{"compound": "Sn2ZrSe4Te2", "space_group": "P-3m1", "method": "rev-vdW-DF2", "V/N [A^3/atom]": 28}
{"compound": "HfPd9Ga2", "space_group": "P4/mmm", "method": "BEEF-vdW", "electronic DOS in a window of about ±0.4 eV centered on the Fermi energy [states/eV per atom]": 0.639}
{"compound": "BaLaFe2O5", "space_group": "P4/mmm", "method": "SevenNet-0 (machine-learned potential)", "frequency of the lowest Γ-point optical mode (negative values denote imaginary frequencies) [1/cm]": -108.8}
{"compound": "C7H9NO2S", "space_group": "P1", "method": "r2SCAN+D3(BJ)", "remark": "doubtful", "electron effective mass m* [mₑ]": 2.52}
{"compound": "V2FeCo", "space_group": "P4/mmm", "system": "using the Ti2FeCo cell parameters", "method": "DFT (LDA)", "electronic DOS in a window of about ±0.2 eV centered on the Fermi energy [states/eV per atom]": 1.473, "average electron speed at the Fermi level [10⁵ m/s]": 1.908, "spin polarization around the Fermi energy [%]": 49.31, "maximum atom-resolved spin moment [Bohr magnetons]": 1.224}
{"compound": "AgIn3Sb3", "space_group": "I4mm", "method": "PET-OMat-S (machine-learned potential)", "remark": "doubtful: it relaxed to a cell whose proportions differ from the given one's by over 8%", "V/N [A^3/atom]": 26}
{"compound": "CuNbN2", "space_group": "R-3m", "method": "DFT (LDA)", "V/N [A^3/atom]": 12}
{"compound": "PuRh3", "space_group": "Pm-3m", "system": "+1% isotropic strain within the (110) plane", "method": "DFT-PBEsol", "calculated Eg [eV]": 0.0, "measured": "unstrained PuRh3 (AuCu3 type, Pm-3m): band gap = 0 eV (metallic, no gap)"}
{"compound": "CsSiH", "space_group": "P21/m", "method": "LMBJ", "hole effective mass (harmonic mean over directions) [mₑ]": 0.940}
{"compound": "Au2AgSn", "space_group": "P4/mmm", "method": "DFT-r2SCAN", "formation energy from the elements [eV/atom]": 0.0}
{"compound": "LaMn2Si2N", "space_group": "Cmmm", "system": "+0.5% uniaxial deformation along [100]", "method": "DFT-PBEsol", "longest N bond length in the first coordination shell [Å]": 1.979, "average transverse strain [%]": -0.089}
{"compound": "CF4 phase II", "method": "SOGGA", "calculated Eg [eV]": 9.3}
{"compound": "MoTlO4", "space_group": "Cmmm", "method": "DFT-r2SCAN", "bulk modulus B0 [GPa]": 175}
{"compound": "MnRhP", "space_group": "P-62m", "method": "DFT-HSE06", "electronic DOS in a window of about ±0.2 eV centered on the Fermi energy [states/eV per atom]": 0.357, "spin polarization around the Fermi energy [%]": -33.38, "maximum atom-resolved spin moment [Bohr magnetons]": 4.204}
{"compound": "BaLaMn2S5", "space_group": "P4/mmm", "system": "+1.5% isotropic strain within the (001) plane", "method": "DFT-HSE06", "net spin moment [Bohr magnetons per atom]": 1.0}
{"compound": "TaW2Mo5", "space_group": "P4/mmm", "method": "PET-OMat-S (machine-learned potential)", "formation energy from the elements [eV/atom]": -0.1}
{"compound": "TiW3S7Se", "space_group": "P3m1", "method": "DFT (LDA)", "remark": "doubtful: it includes the strain energy of another functional's geometry", "formation energy from the elements [eV/atom]": -1.1}
{"compound": "HfMo2Sn", "space_group": "P21/m", "system": "on the lattice of HfNb2Sn", "method": "DFT-PBEsol", "⟨dNN⟩ [Å]": 2.815, "average Mo-site bond length (14 nearest neighbors) [Å]": 3.063}
{"compound": "moganite (SiO2)", "system": "-3% uniaxial deformation along [100]", "method": "DFT-r2SCAN", "V/N [A^3/atom]": 12, "measured": "unstrained SiO2 (C2/c): volume = 12.67 Å³/atom (298 K, diffraction)"}
{"compound": "SrRh2O6", "space_group": "P-31m", "method": "DFT-PBEsol", "formation energy from the elements [eV/atom]": -1.3}
{"compound": "NbV2Ge", "space_group": "Ama2", "system": "using the NbV2Si cell parameters", "method": "PET-MAD-S 1.6 (machine-learned potential)", "bulk modulus B0 [GPa]": 173}
{"compound": "Nb6Cr2Sn", "space_group": "Imm2", "method": "DFT-r2SCAN", "electronic DOS in a window of about ±0.2 eV centered on the Fermi energy [states/eV per atom]": 0.971}
{"compound": "C2H6Hg", "space_group": "P21/c", "system": "under +1.12% shear between [001] and [010]", "method": "HSE06+D3", "electron effective mass m* [mₑ]": 0.96}
{"compound": "Fe7Pd", "space_group": "I4/mmm", "system": "using the Fe7Ni cell parameters", "method": "HSE12s", "net spin moment [Bohr magnetons per atom]": 2.6}